PbCdS₂O₆ (No. 6), -0.75% isotropic strain within the (001) plane
functional: DFT (PBEsol)
hole mass (harmonic mean over directions): 1.633 m_e
energy relative to the unstrained cell: 0.711 meV/atom
mean in-plane stress, positive in tension: -0.823 GPa

CaCdC₂O₆ (No. 148)
functional: DFT (LDA)
energy of formation: -2.0 eV/atom

calcite-type GaBO₃, -1.5% isotropic strain within the (0001) plane
functional: DFT (PBE)
lattice constant a: 4.563 Å
lattice constant c: 14.60 Å
density: 4.866 g/cm³
mean distance to the nearest neighbour: 1.505 Å
shortest distance from B to its first shell of neighbours: 1.380 Å
longest distance from B to its first shell of neighbours: 1.380 Å
lab value: unstrained GaBO3 (R-3c): a = 4.566, c = 14.176 Å (100 K, diffraction)

WMoN₂ (No. 156), -1% isotropic strain within the (0001) plane
functional: DFT (PBE)
volume: 10 Å³/atom

NaAu4Sb2 (R-3m)
functional: DFT (r2SCAN)
density: 10.96 g/cm³
mean distance to the nearest neighbour: 2.825 Å
lattice constant a: 4.636 Å
lattice constant c: 25.76 Å
mean distance from the Au site to its first shell of neighbours: 2.946 Å

TaNbN₂ (No. 25), +3% biaxial strain parallel to (001), zero out-of-plane strain
functional: DFT (LDA)
remark: doubtful
density of states within about 0.2 eV of the Fermi level: 0.054 states/eV per atom

Ca2SbTaO6 (I4/m)
functional: DFT (LDA)
calculated band gap: 1.6 eV

W₂Ti₂S₇Se (No. 6)
functional: rev-vdW-DF2
volume: 19 Å³/atom

rutile-type IrO₂, +2% [001] uniaxial strain
functional: DFT (LDA)
density of states within about 0.2 eV of the Fermi level: 0.512 states/eV per atom

HfPdGe (P4/nmm)
functional: PET-OMAD-S (machine-learned potential)
volume: 18 Å³/atom

high quartz (SiO₂), +2% biaxial strain parallel to (101̄0), zero out-of-plane strain
functional: DFT (PBE)
calculated band gap: 5.3 eV
lab value: unstrained SiO2 (amorphous, fused silica): band gap 9.0 eV (298 K)

MnRu₃ (No. 123)
functional: PET-OMat-S (machine-learned potential)
shear modulus (Hill average): 136.0 GPa
Young's modulus (Hill average): 297.4 GPa
elastic constant C11: 346.3 GPa
elastic constant C12: -32.18 GPa
elastic constant C13: 59.67 GPa
elastic constant C33: 230.3 GPa

Sr₂YTaO₆ (No. 38)
functional: DFT (PBEsol)
density: 6.040 g/cm³
mean distance to the nearest neighbour: 2.083 Å
lattice constant a: 8.151 Å
lattice constant b: 5.981 Å
lattice constant c: 6.103 Å
mean distance from the Y site to its 6 nearest neighbours: 2.180 Å

LaNiLi (No. 189)
functional: PET-MAD-S 1.6 (machine-learned potential)
volume: 20 Å³/atom

Bi₂RuFeO₆ (No. 146), +2.4% isotropic strain within the (0001) plane
functional: DFT (PBE)
remark: not the ground state
density of states within about 0.2 eV of the Fermi level: 0.693 states/eV per atom
largest spin moment on one atom: 3.467 μB
energy relative to the unstrained cell: 10.36 meV/atom
mean in-plane stress, positive in tension: 5.303 GPa

delta-WN (No. 187), -1.5% [112̄0] uniaxial strain
functional: DFT (PBE)
lowest optical phonon at the zone centre (negative if imaginary): 449.2 cm⁻¹

NaLiMn₂Se₄ (No. 6)
functional: DFT (PBE)
density: 3.964 g/cm³
mean distance to the nearest neighbour: 2.468 Å
lattice constant a: 6.870 Å
lattice constant b: 4.031 Å
lattice constant c: 6.893 Å
β of the conventional cell: 90.18 °

Al
functional: DFT (LDA)
bulk modulus: 84 GPa
lab value: bulk modulus 70 GPa (typical value)

Hf₃AlC₂ MAX phase
functional: DFT (r2SCAN)
density of states within about 0.4 eV of the Fermi level: 0.225 states/eV per atom
shear modulus (Hill average): 130.9 GPa
Young's modulus (Hill average): 310.2 GPa
elastic constant C11: 360.9 GPa
elastic constant C12: 78.87 GPa
elastic constant C13: 75.30 GPa

InGa₂AlO₆ (No. 146)
functional: DFT (PBEsol)
remark: without LO-TO splitting
top optical phonon: 662 cm-1

HFeO2 (Cm)
functional: DFT (PBEsol)
volume: 9 Å³/atom
lab value: HFeO2 (Cmc21): volume 9.31 Å³/atom (diffraction)

rutile TiO₂ (No. 136)
functional: AM05
calculated smallest direct gap: 1.809 eV
lab value: smallest direct gap 3.2 eV (rutile)

HfSSe (No. 156), [0001] axis strained by +4.5%, remaining dimensions unchanged
functional: PBE0@PBE
calculated smallest direct gap: 3.203 eV

inverse perovskite Ba₃PbO
functional: revPBE+D3(BJ)
volume: 33 Å³/atom
lab value: volume 32.54 Å³/atom (diffraction)